DFT results

With TM, we obtain for Ba₄Mg₃Zn (P4/mmm, #123) (remark: doubtful: it includes the strain energy of another functional's geometry) an E_form of 0.0 eV atom⁻¹. Calculations on BaCu₂SnGe (I4mm, #107) with DFT-HSE06 yield a cell volume per atom of 22 Å^3/atom. With DFT-HSE06, we obtain for La₂PdCuSi₄ (Amm2, #38) a D(E) averaged from about 0.2 eV below to about 0.2 eV above E_F of 0.212 states/eV per atom. Calculations on Ge₃Se₂S (Amm2, #38) (+1.6% biaxial strain in the (001) plane, other dimensions held) with r2SCAN+rVV10 yield a D(E) averaged from about 0.2 eV below to about 0.2 eV above E_F of 0.060 states/eV per atom, a strain energy of 2.593 meV per atom and an average in-plane stress (σ_xx + σ_yy)/2 (tensile > 0) of 1.248 GPa. Calculations on Hf2SnS3Se3 (P3m1) with rev-vdW-DF2 yield an E_form of -1.1 eV atom⁻¹. With DFT-HSE06, we obtain for Ni₂SnCuIn₂ (P6̄m2, #187) a calculated VBM–CBM gap of 0.0 eV. With DFT-r2SCAN, we obtain for Hf3TiPt6 (Amm2) (-1% biaxial strain in the (001) plane) a longest Ti–X distance (X = first-shell neighbor) of 3.391 Å and a (001) out-of-plane strain of 0.863 %. With PET-OMat-S (machine-learned potential), we obtain for Ba3FeSn2O9 (P-3m1) (-0.8% uniaxial strain along [11-20]) a cell volume per atom of 14 Å^3/atom. With rev-vdW-DF2, we obtain for Mo2SSe3 (P3m1) (-1.5% biaxial strain in the (0001) plane) a calculated VBM–CBM gap of 0.8 eV. Calculations on PdNiSn2 (P4mm) with DFT-HSE06 yield a D(E) averaged from about 0.2 eV below to about 0.2 eV above E_F of 0.245 states/eV per atom and a Fermi velocity averaged over the Fermi surface of 8.992 10⁵ m/s. Calculations on FePd₂Ni (P2/m, #10) (at 4 GPa) with PBEsol+DMFT yield a maximum dynamically screened moment of a d shell in the paramagnetic state of 2.817 Bohr magnetons and a largest equal-time local magnetic moment of any d shell of 2.951 Bohr magnetons. Calculations on Cr₃Au₅ (Cmmm, #65) (+1.5% biaxial strain in the (001) plane) with PET-OMat-S (machine-learned potential) (remark: not the ground state) yield a cell volume per atom of 17 Å^3/atom. With DFT-r2SCAN, we obtain for Al3SiCP2N (Pm) a ⟨d⟩ from the Al site to its 2 NNs of 1.961 Å. With DFT-r2SCAN, we obtain for Mg₃Cd₂Zn₃O₈ (Cm, #8) (at 12 GPa) a cell volume per atom of 12 Å^3/atom. Calculations on SrAlGeH (P3m1, #156) (+2% biaxial strain in the (10-10) plane) with DFT-PBEsol yield a lowest ω_opt(Γ) (< 0 if imaginary) of 113.8 cm⁻¹. With DFT-r2SCAN, we obtain for Pt₂AgCu₄ (R3m, #160) a lattice parameter a of 2.703 Å, a unit-cell parameter c of 45.20 Å, a density ρ of 13.10 g/cm3 and a mean nearest-neighbor separation of 2.572 Å. With DFT-PBEsol, we obtain for Ta₂Ni₅Pd₅ (Pmmm, #47) a R at 589 nm of 60.25 %, a refractive index at a wavelength of 589 nm of 3.913, an absorption index k at 589 nm of 3.903, a refractive index at a wavelength of 193 nm of 1.120 and an absorption index k at 193 nm of 2.123. With DFT-PBEsol, we obtain for Mn₂Pd₃Ni (C2/m, #12) (-2.4% uniaxial strain along [010]) a net magnetization of 1.5 Bohr magnetons per atom. Calculations on SrZn2Ga2 (P4/nmm) with MACE-MPA-0 (machine-learned potential) yield a C44 of 32.39 GPa, a polycrystalline Poisson's ratio ν (Hill average) of 0.251, a speed of sound (longitudinal, polycrystalline) of 3.770 km s⁻¹, a transverse sound velocity v_t of the polycrystalline aggregate of 2.174 km s⁻¹ and a Debye temperature from elastic constants of 260.7 K. With DFT-r2SCAN, we obtain for Ba₄AgP (P2/m, #10) a density ρ of 3.723 g/cm3, a mean nearest-neighbor separation of 3.198 Å, a lattice parameter a of 7.915 Å, a lattice parameter b of 4.693 Å, a unit-cell parameter c of 8.264 Å and a cell angle beta (conventional cell) of 90.52 deg. Calculations on Pb₂Cd₂STe₃ (C2/m, #12) with DFT-r2SCAN yield a D(E) averaged from about 0.2 eV below to about 0.2 eV above E_F of 0.024 states/eV per atom. With DFT-r2SCAN, we obtain for NbIrCo (P63/mmc) a D(E) averaged from about 0.2 eV below to about 0.2 eV above E_F of 0.733 states/eV per atom, an arithmetic mean of the Voigt and Reuss shear moduli of 127.0 GPa, a Hill-averaged Young's modulus of 331.6 GPa, a C11 of 476.5 GPa, a C12 of 233.5 GPa and a C13 of 155.1 GPa. With DFT-HSE06, we obtain for gamma′-trinickel aluminide (Pm3̄m, #221) a C44 of 134.4 GPa, a largest on-site spin moment of 0.525 Bohr magnetons, a polycrystalline Poisson's ratio ν (Hill average) of 0.295, a speed of sound (longitudinal, polycrystalline) of 6.251 km s⁻¹, a transverse sound velocity v_t of the polycrystalline aggregate of 3.370 km s⁻¹ and a Debye temperature from elastic constants of 501.8 K. As measured, it has a C44 of 125.1 GPa (single crystal, 300 K), an ordered moment of 0.075 μB (cubic Cu3Au type (L1_2), for Ni, magnetisation), a Poisson's ratio of 0.305 (cubic L12, ceramic, 300 K) and a Debye temperature of 360 K (X-ray diffraction). With DFT-PBEsol, we obtain for Zr4FeCu3 (P4/mmm) a C13 of 120.4 GPa, a C33 of 167.8 GPa, a C44 of 36.51 GPa, a largest on-site spin moment of 0.851 Bohr magnetons, a polycrystalline Poisson's ratio ν (Hill average) of 0.389 and a speed of sound (longitudinal, polycrystalline) of 4.820 km s⁻¹. With BLYP, we obtain for Rh5Al3 (Cmmm) (-1% biaxial strain in the (010) plane) a D(E) averaged from about 0.2 eV below to about 0.2 eV above E_F of 0.609 states/eV per atom. Calculations on Cd₃HgSe₄ (Pm, #6) (-1.2% biaxial strain in the (100) plane) with PBE0 yield a calculated direct band gap of 1.749 eV. With GAM, we obtain for 3R-silver indium oxide a directional harmonic mean hole mass ⟨1/m_h*⟩⁻¹ of 1.833 m₀. With DFT-HSE06, we obtain for LaRhH₆ (R3̄m, #166) a calculated VBM–CBM gap of 2.7 eV. With r2SCAN+rVV10, we obtain for ZrMnCoSn (F4̄3m, #216) a calculated VBM–CBM gap of 0.2 eV. Calculations on Mn₃Pt₄Cu (P4/mmm, #123) with DFT-PBEsol (remark: not the ground state) yield an E_form of -0.2 eV atom⁻¹. With DFT-HSE06, we obtain for Cd₃Y₄Fe₂ (P2/m, #10) (no spin) (remark: doubtful: it includes the strain energy of another functional's geometry) a total energy with respect to the ferromagnetically initialised solution of 1090 meV per Fe atom. With PBE0-1/3, we obtain for Ba2ZrS2Te2 (I4/mmm) (+3% uniaxial strain along [001]) a calculated direct band gap of 1.741 eV.